rigid-ion Morse (force field) gives GeO2 in P63/mmc a volume of 21 Å^3/atom. When GeO2 (P42/mnm) is measured, the volume is 9.22 Å³/atom (diffraction).
DFT-LDA predicts that osbornite (NTi) has a DOS within ~0.2 eV of E_F of 0.397 states/eV per atom and an average v_F of 7.369 10⁵ m/s.
PBE+D3(BJ) gives a two-dimensional crystal of PtS2Se2Sn in C2/m (1 layer) a formation energy from the elements of -0.3 eV atom⁻¹.
DFT (PBE) gives the (11-20) surface of SiGe in P3m1 (7.9 Å film, hydrogen-capped) a film thickness t between the outermost non-hydrogen atom centers of 5.905 angstrom and a shortest distance between non-H atoms of 2.352 angstrom.
revPBE gives a neutral silver vacancy (site 4 of 4) in Ag6InSn in Pmm2 (32-atom cell, from the pure elements) (remark: doubtful: it includes the strain energy of another functional's geometry) a defect formation energy of 0.6 eV.
DFT (PBEsol) gives the Al4CuRh (100) surface in I422 (6.0 Å film) a WF of 4.4 eV.
DFT (r2SCAN) predicts that GeSi3Ti2 in P2/c has a DOS within ~0.4 eV of E_F of 0.341 states/eV per atom.
AM05 predicts that a neutral zirconium vacancy in N4Ti3Zr in Pm-3m (32-atom cell, from the pure elements) (remark: doubtful: it includes the strain energy of another functional's geometry) has a defect formation energy of 4.0 eV.
DFT (PBEsol) predicts that the As2Na2Pd (100) surface in Cmcm (9.0 Å film) (remark: doubtful: it includes the strain energy of another functional's geometry) has a surface formation energy of 0.4 J/m^2.
r2SCAN+D3(BJ) gives NbS2Se6W3 in P3m1 a DOS within ~0.4 eV of E_F of 0.218 states/eV per atom.
DFT (PBE) gives B8NbTa4Ti2V in C2/m a DOS within ~0.4 eV of E_F of 0.252 states/eV per atom.
PBE+D3(BJ) predicts that a sheet of HgSiCSe in R3m (4 layers) has a computed E_gap of 0.0 eV.